Simulation summary

According to HSE06@PBE, monoclinic Ga2AlSbAs2 (Cm) (+2% (001) biaxial strain) has a theoretical VBM–CBM gap of 1.08 eV.

According to r2SCAN, monoclinic RuCo3NiSi10 (Cm) (at a pressure of 4 GPa) has a theoretical VBM–CBM gap of 0.00 eV.

According to WC, hexagonal Mo2Ni3P (P6_3/mmc) ((10-10) plane strained biaxially by -2.25%, remaining dimensions unchanged) has a theoretical VBM–CBM gap of 0.00 eV.

At the r2SCAN level, SnGeSi2O8 (Pm) (-2% biaxial strain in the (001) plane) shows a theoretical VBM–CBM gap of 3.31 eV.

According to LDA, trigonal Se (P3221) (at 4.5 GPa) has a theoretical VBM–CBM gap of 0.00 eV. When Se (P3121) at ambient pressure is measured, the band gap is 1.8 eV (298 K).

According to TPSS, hexagonal TaTiN2 (P-6) has a theoretical VBM–CBM gap of 0.00 eV.

At the HSEsol level, trigonal TiHf2S4Se2 (P-3m1) shows a theoretical VBM–CBM gap of 0.55 eV.

According to HSE06, BaPbTi2O6 (I4mm) (+2% biaxial strain in the (110) plane) (remark: doubtful: the k-points may have missed a band edge, or a crossing of bands) has a theoretical VBM–CBM gap of 3.75 eV.

According to HSE06@PBE, orthorhombic RbNbWO6 (Imma) has a theoretical VBM–CBM gap of 4.51 eV.

At the rev-vdW-DF2 level, triclinic Cd3Br4Cl2 (P-1) (-3.6% (100) biaxial strain) shows a theoretical VBM–CBM gap of 2.82 eV.

According to PBE0@PBE, cubic Mg4SnSiO8 (F-43m) (+3% (001) biaxial strain) has a theoretical VBM–CBM gap of 5.21 eV.

According to r²SCAN+rVV10, monoclinic CuSbSe2 (P2_1/m) (remark: doubtful: the gap is so narrow that the bands may be crossed or inverted) has a theoretical VBM–CBM gap of 0.12 eV. Measurements on CuSbSe2 (phase not stated) find a band gap of 1.1 eV (approximate).

According to HSE06, tetragonal GeBiGaSe4 (I-4m2) has a theoretical VBM–CBM gap of 0.00 eV.

At the HSE06@PBE level, trigonal Ga2TeSe (P3m1) shows a theoretical VBM–CBM gap of 0.62 eV. In experiments on GaTe0.5Se0.5 (alloy, monoclinic, C2/m), the band gap is 1.8 eV (nanostructure, photoluminescence).

According to PBE0@PBE, trigonal GaIn2N3 (P-3m1) has a theoretical VBM–CBM gap of 1.67 eV.

At the PBE level, CuAu-ordered Ga2AsP shows a theoretical VBM–CBM gap of 0.81 eV. Experimentally, Ga2AsP (alloy, F-43m) has a band gap of 2.0 eV (300 K).

According to r²SCAN+D3(BJ), orthorhombic TaWMo2S8 (Imm2) (+2.4% (010) biaxial strain) has a theoretical VBM–CBM gap of 0.00 eV.

At the HSE06 level, Ta2Se5 (Cmmm) shows a theoretical VBM–CBM gap of 0.00 eV.

According to PBE0@PBE, tetragonal SrLaGaO4 (I4mm) (uniaxial strain ∥ [110]: +2%) has a theoretical VBM–CBM gap of 6.02 eV.

At the PBEsol level, trigonal LiAgGa2O4 (P3m1) shows a theoretical VBM–CBM gap of 0.00 eV.

At the r2SCAN level, rhombohedral GeSb2Te4 (R3m) shows a theoretical VBM–CBM gap of 0.26 eV.

According to PBE0@PBE, monoclinic MgZnO2 (Cm) (uniaxial strain ∥ [100]: -0.75%) has a theoretical VBM–CBM gap of 4.32 eV. As measured, MgZnO2 (alloy, P63mc) has a band gap of 4.5 eV (film).

According to PW91, cubic Mo3Pt (Pm-3m) has a theoretical VBM–CBM gap of 0.00 eV. When Mo3Pt (phase not stated) is measured, the band gap is 0 eV (a metal, no gap).

According to HSE03, orthorhombic SnGeSeTe (Pmc2_1) (-1% (100) biaxial strain) has a theoretical VBM–CBM gap of 0.64 eV.